* B1 In1 N1 P1 (space group P3m1, trigonal): MS1 volume per atom 14 A^3/atom
* NiCuGaAl (space group F-43m): SevenNet-l3i5 (machine-learned potential) second-order elastic constant C11 135.2 GPa, second-order elastic constant C12 140.7 GPa, second-order elastic constant C44 51.19 GPa
* silicon phosphide (SiP) (space group R3m, rhombohedral), pressurized to 1 GPa: PBEsol on HSE06 bands + SOC (remark: doubtful) one-third of the trace of the hole mobility tensor at 300 K 370.0 cm²/Vs, μ_h (∥ c, 300 K) 783.3 cm²/Vs
* AgNaCdSiS4 (space group I-4): Hartree-Fock K_0 43 GPa
* anatase HfO2 (space group I41/amd), +1% uniaxial strain along [001]: HSE06 calculated E_g 6.2 eV [measured: unstrained HfO2 (phase not stated): band gap = 5.6 eV]
* ordered Nb2.5Ta0.5Ir (space group P-4m2, tetragonal): LDA (remark: doubtful: it includes the strain energy of another functional's geometry) ΔE_f -0.4 eV per atom
* fluorite-type erbium dihydride, +2% (110) biaxial strain: SevenNet-0 (machine-learned potential) volume per atom 11 A^3/atom [measured: unstrained ErH2 (Fm-3m): volume = 11.20 Å³/atom (diffraction)]
* Au5 Cr1 (space group Cmmm, orthorhombic), -2.25% (001) biaxial strain: HSE06 near-Fermi-level density of states (DOS, window half-width ≈ 0.4 eV) 0.223 states/eV per atom, largest on-site spin moment 4.090 μ_B